PBE predicts that berlinite aluminum orthophosphate has a volume of 14 Å³ per atom. When it is measured, the volume is 12.86 Å³/atom (diffraction). CHGNet 0.3.0 (machine-learned potential) gives AlTa4C3 MAX phase a volume of 13 Å³ per atom. Experiment gives it a volume of 12.64 Å³/atom (293 K, diffraction). PBEsol predicts that PdNi3In2 (P-6m2) (-1.5% biaxial strain in the (0001) plane) has a volume of 15 Å³ per atom. PET-MAD-S 1.6 (machine-learned potential) predicts that Co6ZrGe6 (No. 191) (+1% (0001) biaxial strain) has a volume of 13 Å³ per atom. Experiment gives unstrained Co6ZrGe6 (P6/mmm) a volume of 13.32 Å³/atom (diffraction). PET-OMAD-S (machine-learned potential) gives In3Al5P2As2Sb4 (No. 8) (+1.6% (010) biaxial strain) a volume of 27 Å³ per atom. PET-OMAD-S+D3(BJ) (machine-learned potential) gives HfO2 (P42/nmc) (at 4 GPa) a volume of 10 Å³ per atom. In experiments on HfO2 (P21/c) at ambient pressure, the volume is 11.53 Å³/atom (diffraction). Stillinger-Weber (force field) gives ordered Hg0.25Zn0.75S (No. 8) a volume of 21 Å³ per atom. SevenNet-l3i5 (machine-learned potential) predicts that NaK2Cl3 (No. 164) (+1.2% (0001) biaxial strain) has a volume of 29 Å³ per atom. PET-OMAD-S (machine-learned potential) predicts that Zr2SrCaO6 (No. 123) (under an applied pressure of 5 GPa) has a volume of 13 Å³ per atom. PET-OMat-S (machine-learned potential) predicts that WZrB4 (No. 187) has a volume of 10 Å³ per atom. PBE+D4 predicts that AlGa2InAs4 (No. 160) ([0001] axis strained uniaxially by -2%) has a volume of 24 Å³ per atom. PET-OMat-S (machine-learned potential) predicts that CuIn2Cl3 (No. 164) (remark: doubtful: it relaxed to a cell whose proportions differ from the given one's by over 8%) has a volume of 25 Å³ per atom. PET-OMat-S (machine-learned potential) gives TiHfZrSr3O9 (No. 38) (under an applied pressure of 12 GPa) a volume of 13 Å³ per atom. revPBE predicts that AlGaYN3 (No. 44) has a volume of 11 Å³ per atom. EAM (force field) gives Ni2Pd3Co (No. 38) (+1% (001) biaxial strain) a volume of 13 Å³ per atom. PBEsol gives hafnium orthosilicate (HfSiO4) (No. 186) a volume of 23 Å³ per atom. In experiments on HfSiO4 (I41/amd), the volume is 10.73 Å³/atom (diffraction). PBE predicts that In4NPAs2 (No. 8) has a volume of 25 Å³ per atom. PBE predicts that Ba2HfO4 (I4/mmm) has a volume of 17 Å³ per atom. LAK predicts that Rh3Si2 (P-3m1) (-1% biaxial strain in the (0001) plane) has a volume of 14 Å³ per atom. r2SCAN predicts that AlGaIn2O6 (No. 187) (-1% (0001) biaxial strain) has a volume of 11 Å³ per atom. LDA predicts that manganese(II) selenide (MnSe) (No. 119) has a volume of 21 Å³ per atom. When MnSe (P63mc) is measured, the volume is 24.70 Å³/atom (diffraction). LDA gives NiCo4Si10 (No. 166) (+1.6% (10-10) biaxial strain) a volume of 12 Å³ per atom. PET-OMat-S (machine-learned potential) predicts that WHfSi (No. 156) has a volume of 18 Å³ per atom. PBE predicts that Fe2ScLiO4 (No. 123) has a volume of 10 Å³ per atom.